Simulation summary

1. LiCH$_{3}$Se$_{3}$ (Pna2$_{1}$, no. 33): PBE+D3(BJ) (remark: doubtful) hole mass (harmonic mean over directions) 1.858 m_e
2. TaWMo$_{2}$Si$_{8}$ (Cmm2, no. 35), under 3 GPa: SevenNet-l3i5 (machine-learned potential) volume 13.7 Å³ per atom
3. AuAlSe$_{2}$, freestanding sheet, under an in-plane biaxial strain of +0.75%: rSCAN energy relative to the unstrained cell 0.770 meV/atom, mean in-plane stress, positive in tension 0.384 N/m
4. ordered LiTa$_{0.5}$Nb$_{0.5}$O$_{3}$ (R3, no. 146), (10$\bar{1}$0) biaxial strain, ε$_{∥}$ = +2.25%, ε$_{⊥}$ = 0: DFT (PBEsol) (remark: doubtful) electron effective mass 2.42 electron masses
5. MnP-type iron monophosphide (Pnma, no. 62): DFT (PBEsol) longest distance from Fe to its first shell of neighbours 2.316 Å
6. HfV$_{5}$CN$_{5}$ (P3m1, no. 156), (0001)-plane biaxial strain: -3.6%: PW91 calculated band gap 0.00 eV
7. La2LuAl3O9 (Cmmm), at 3 GPa: LAK electron effective mass 0.52 electron masses
8. InSc$_{3}$O$_{6}$ (Cm, no. 8): DFT (PBEsol) electron effective mass 0.65 electron masses
9. CuHV2O6 (R3): DFT (PBEsol) density 4.816 g/cm³, mean distance to the nearest neighbour 1.677 Å, lattice constant a 4.714 Å, lattice constant c 14.10 Å, mean distance from the Cu site to its 3 nearest neighbours 2.004 Å
10. ordered Ga$_{0.5}$Al$_{0.5}$N (Cm, no. 8): DFT (PBE) hole mass (harmonic mean over directions) 0.579 m_e
11. wurtzite AlP (P63mc): r2SCAN+SOC calculated band gap 2.29 eV; vs expt.: AlP (sphalerite, F-43m): band gap 2.5 eV (298 K)
12. MnP-type NiSi (Pnma), -1.5% biaxial strain in the (100) plane: DFT (PBE) longest distance from Ni to its first shell of neighbours 2.721 Å, strain normal to the (100) plane 1.273 %
13. Sr$_{2}$CaF$_{6}$ (Immm, no. 71), under 5 GPa: HSE06 hybrid DFT calculated smallest direct gap 9.601 eV
14. BaSnTi$_{2}$O$_{6}$ (P4/mmm, no. 123): DFT (PBEsol) density 6.090 g/cm³, mean distance to the nearest neighbour 2.122 Å, lattice constant a 3.940 Å, lattice constant c 7.864 Å, mean distance from the Sn site to its 12 nearest neighbours 2.766 Å
15. Ga$_{4}$As$_{3}$Bi (Pmm2, no. 25): RPBE density of states within about 0.2 eV of the Fermi level 0.011 states/eV per atom
16. Ag3Sb (P-6m2), -1% biaxial strain in the (0001) plane: AM05 (remark: doubtful) density of states within about 0.2 eV of the Fermi level 0.326 states/eV per atom, mean Fermi velocity 10.14 10⁵ m/s
17. rubidium zinc fluoride (RbZnF$_{3}$) (Pm$\bar{3}$m, no. 221), in the RbCdF$_{3}$ lattice: HSEsol calculated smallest direct gap 5.872 eV
18. NiTi$_{2}$S$_{2}$Se$_{2}$ (Cm, no. 8), uniaxial strain ∥ [100]: -3%: DFT (PBEsol) lattice constant a 12.44 Å, lattice constant b 3.442 Å, lattice constant c 5.928 Å, density 5.511 g/cm³, mean distance to the nearest neighbour 2.378 Å, shortest distance from S to its first shell of neighbours 2.290 Å
19. YVB$_{4}$ (Pmmm, no. 47): DFT (PBEsol) formation energy -0.62 eV per atom
20. KBiZr2O6 (P4/mmm): MACE-MPA-0 (machine-learned potential) volume 14.6 Å³ per atom
21. Na4PNF2 (P3m1), at 3 GPa: DFT-LDA density of states within about 0.2 eV of the Fermi level 0.164 states/eV per atom
22. HfGeSi2O8 (I-4m2): revPBE (remark: doubtful: it includes the strain energy of another functional's geometry) formation energy -2.27 eV per atom
23. gallium(III) nitride (GaN) (P6$_{3}$/mmc, no. 194): rev-vdW-DF2 (remark: without LO-TO splitting) highest zone-center phonon 714 cm⁻¹; vs expt.: GaN (F-43m): highest zone-centre phonon 552 cm⁻¹
24. 3C-silicon carbide, uniaxial strain ∥ [110]: +1.5%: PET-MAD-S 1.6+D3(BJ) (machine-learned potential) energy relative to the unstrained cell 2.895 meV/atom, uniaxial stress, positive in tension 6.096 GPa
25. PbSi$_{4}$C$_{3}$Ge$_{2}$ (R3m, no. 160), under 4 GPa: rev-vdW-DF2 volume 14.6 Å³ per atom
26. ordered Hf$_{0.5}$Zr$_{1.5}$CN (Pmm2, no. 25): DFT (PBEsol) volume 12.2 Å³ per atom
27. LaBiLu$_{2}$O$_{6}$ (Pm, no. 6): SCAN calculated smallest direct gap 3.511 eV
28. Ge$_{2}$SbPO (Cm, no. 8), (100)-plane biaxial strain: -2.25%: PET-OMat-S (machine-learned potential) volume 23.0 Å³ per atom
29. InGaAl4N6 (P3m1): PET-OMat-S (machine-learned potential) elastic constant C44 92.82 GPa
30. Y2TaNbO8 (P2), at 4 GPa: GLLB-SC hole mass (harmonic mean over directions) 2.037 m_e
31. AgBiCrMoO8 (I-4), -1% biaxial strain in the (110) plane: DFT (PBE) energy relative to the unstrained cell 0.790 meV/atom, mean in-plane stress, positive in tension -1.016 GPa
32. TiTaNbRu3 (Amm2), -1.2% biaxial strain in the (010) plane: DFT-LDA calculated band gap 0.00 eV